Task: estimate the PBEsol result for AlB2 [P6/mmm].
Answer: volume 8 Å³ per atom

Q: What does PBEsol give for cubic Fe4HfNi [F-43m]?
A: The volume is 12 Å³ per atom.

Q: What does HSE06 give for orthorhombic Hg2MgS3 [Cmc2_1]?
A: The volume is 25 Å³ per atom.

Task: estimate the PBEsol result for monoclinic Ge4Hf3Pd4Zr [Pm].
Answer: volume 17 Å³ per atom

Task: estimate the PET-OMAD-S (machine-learned potential) result for orthorhombic Si6TaTi2 [C222].
Answer: volume 14 Å³ per atom

Q: What does PET-OMat-S (machine-learned potential) give for triclinic Al12Hf4ScZr3 [P1]?
A: The volume is 19 Å³ per atom.

Task: estimate the SevenNet-0 (machine-learned potential) result for tetragonal Sc4SrZn5 [P4/mmm].
Answer: volume 21 Å³ per atom

Task: estimate the PBEsol result for HfZr2Ru9C3 [P-3m1].
Answer: volume 13 Å³ per atom

Task: estimate the MACE-MPA-0 (machine-learned potential) result for trigonal Hf3O4TiZr4 [P3m1].
Answer: volume 15 Å³ per atom

Task: estimate the r2SCAN result for monoclinic AlInO8V2 [C2/m].
Answer: volume 12 Å³ per atom

Task: estimate the PET-OMAD-S+D3(BJ) (machine-learned potential) result for orthorhombic AuGaSe2 [Pna2_1].
Answer: volume 23 Å³ per atom

Q: What does SevenNet-0 (machine-learned potential) give for trigonal O2SSm2 [P-3m1]?
A: The volume is 18 Å³ per atom.
Experimentally, it has a volume of 17.56 Å³/atom (diffraction).